Crystal & Symmetry & Case & Functional & Remark & Result & expt. \\
\hline
orthorhombic ordered Sc₀.₅In₀.₅N & Amm2 & neutral vacant indium site (site 3 of 3), 24-atom simulation cell & SCAN & doubtful: the moment doesn't fit the electron count, so bands are partly filled on this k-mesh & total spin magnetic moment of the cell 2.844 μB; largest on-site spin moment 0.356 μB & - \\
HfIr3 & Pm-3m & (111) surface, 9.1 Å film & r2SCAN meta-GGA & doubtful: it includes the strain energy of another functional's geometry & surface formation energy 2.7 J/m^2 & - \\
monoclinic Li₃Ga₂AlS₆ & C2/m & - & SevenNet-0 (machine-learned potential) & - & polycrystalline shear modulus in the Voigt-Reuss-Hill approximation 29.11 GPa; Hill-averaged Young's modulus 73.54 GPa; highest phonon frequency at q = 0 for the cell used in the calculation 379.9 cm-1; Poisson's ratio (Hill) 0.263; polycrystalline longitudinal sound velocity 5.347 km/s; aggregate shear-wave velocity VS 3.032 km/s & - \\
orthorhombic RhPtO₄ & Cmmm & neutral rhodium-on-platinum antisite defect, 24-atom host supercell, chemical potentials taken from the elemental phases & GGA-PBEsol & - & formation energy -1.1 eV & - \\
WMo3S8 & Pm & sheet, 1 layer & HSE06@PBE & - & electron affinity χ 3.6 eV & - \\
NaCl-type caesium iodide & - & - & DFT-LDA & - & mean atomic volume 52 A^3/atom & CsI (Pm-3m): volume = 47.62 Å³/atom (diffraction) \\
monoclinic In₄GaB₃Al₂Sb₁₀ & C2 & - & DFT-LDA & doubtful: it includes the strain energy of another functional's geometry & energy relative to the composition-weighted average of In₂Ga₂AlSb₅ and In₂B₂AlSb₅ in their C2221 forms -15.53 meV per atom & - \\
Ta2O5 & Cmmm & N substituting for O (site 3 of 3), 5% N & GGA-PBE & - & computed largest gap near EF 1.125 eV; computed E_gap (HOMO-LUMO) 0.953 eV & undoped Ta2O5 (phase not stated): band gap = 3.9 eV \\
(110) cubic CsKS surface & F4̄3m & 8.2 Å thin film & PBE+D3(BJ) & - & valence band maximum below the vacuum level 3.2 eV & - \\
antiperovskite La₃InC & - & sulfur dopant on a carbon site, 25% S-doped & GGA-PBEsol & - & D(E) averaged from about 0.4 eV below to about 0.4 eV above EF 0.664 states/eV per atom & - \\
tetragonal TiSi₃C₄ & P4̄m2 & hafnium dopant on a titanium site, 1-in-4 replacement & HSEsol & - & computed largest gap near EF 1.726 eV; computed E_gap (HOMO-LUMO) 1.726 eV & - \\
RuAl2 & I4/mmm & (110) surface, 8.8 Å film & SCAN & - & workfunction 4.5 eV & - \\
tetragonal Fe₂Co₃Ni₃ & P4̄m2 & palladium dopant on a nickel site (next to 4 Co, 4 Fe and 4 Ni), 16.7% Pd-doped & GGA-PBE & - & D(E) averaged from about 0.4 eV below to about 0.4 eV above EF 0.842 states/eV per atom; degree of spin polarisation around EF -46.33 %; total spin magnetic moment of the cell 23.84 μB; largest on-site spin moment 2.814 μB & - \\
(100) tetragonal YSc₂InN₄ surface & I4̄m2 & 11.6 Å thin film & GGA-PBEsol & - & avg. NN distance rNN 2.216 Å; geometric slab thickness excluding atomic radii 9.393 Å; shortest nearest-neighbor distance 2.159 Å & - \\
orthorhombic Li₃PSe₂S₂ & Fmm2 & - & r2SCAN meta-GGA & - & average electronic part of the relative permittivity 4.282; directionally averaged long-wavelength refractive index 2.069 & - \\
W2MoS4Se2 & Cm & - & MACE-MPA-0+D3(BJ) (machine-learned potential) & - & bulk modulus 72 GPa & - \\
orthorhombic ordered Sc₀.₂₅Al₀.₇₅N & Pmm2 & neutral vacant nitrogen site (next to 2 Al and 2 Sc), 32-atom host supercell, chemical potentials taken from the elemental phases & MACE-MPA-0 (machine-learned potential) & - & formation energy 4.1 eV & - \\
BiSb3SeTe5 & Cm & neutral Sb vacancy (site 2 of 3), 30-atom cell, from the pure elements & PET-MAD-S 1.6+D3(BJ) (machine-learned potential) & - & formation energy 1.8 eV & - \\
(100) FeB-type zirconium monosilicide surface & - & 10.4 Å thin film & GGA-PBEsol & - & surface formation energy 2.6 J/m^2 & - \\
(101̄1) rhombohedral AuCu₄ surface & R3̄m & 6.9 Å thin film & vdW-DF-C09 & - & workfunction 4.6 eV & - \\
TaNbSb2 & Imm2 & (010) surface, 3.7 Å film & GGA-PBEsol & - & surface formation energy 1.5 J/m^2 & - \\
tetragonal KGaF₄ (potassium tetrafluorogallate) & I4̄m2 & (100) surface plane, 7.4 Å thin film & DFT-LDA & - & valence band maximum below the vacuum level 9.0 eV & - \\
trigonal ordered W₀.₂₅Mo₀.₇₅S₁.₅Se₀.₅ & P3m1 & neutral vacant molybdenum site (site 3 of 3), 36-atom simulation cell & PBE+D3(BJ) & doubtful & total spin magnetic moment of the cell 0.106 μB; largest on-site spin moment 0.019 μB & - \\
(112̄0) rhombohedral Au₂In₃Sn surface & R3m & 4.6 Å thin film & GGA-PBEsol & - & surface formation energy 0.7 J/m^2 & - \\
monoclinic Si₂GeN₄ & P2₁/m & oxygen dopant on a nitrogen site (site 3 of 4), 1-in-16 replacement & GGA-PBE & - & substitutional energy -0.2 eV & - \\
orthorhombic Na₆AuAgO₄ & Cmmm & - & GGA-PBE & - & mean atomic volume 19 A^3/atom & - \\
(101̄0) wurtzite indium monoantimonide surface & P6₃mc & 4.0 Å thin film & GGA-PBEsol & - & valence band maximum below the vacuum level 4.8 eV & InSb (F-43m): ionisation energy = 4.77 eV (photothreshold) \\
dolomite-type BaB₂TiO₆ & R3̄ & vanadium dopant on a titanium site, 1-in-4 replacement & GGA-PBEsol & - & total spin magnetic moment of the cell 0.999 μB; largest on-site spin moment 0.937 μB & - \\
monoclinic ordered CuIn₀.₅Al₀.₅O₂ & P2/m & neutral vacant copper site (site 2 of 2), 32-atom host supercell, chemical potentials taken from the elemental phases & vdW-DF & - & formation energy 1.5 eV & - \\
BiBr & C2/m & - & r2SCAN+D3(BJ) & - & heat of formation -0.7 eV atom⁻¹ & - \\
rhombohedral Hf₃Ge₃N₈ & R3 & neutral vacant nitrogen site (next to 1 Ge and 2 Hf), 28-atom simulation cell & GGA-PBE & - & total spin magnetic moment of the cell 1 μB; largest on-site spin moment 0.330 μB & - \\
tetragonal NaKHCl & I4̄m2 & - & MACE-MPA-0 (machine-learned potential) & - & highest phonon frequency at q = 0 for the cell used in the calculation 883.3 cm-1 & - \\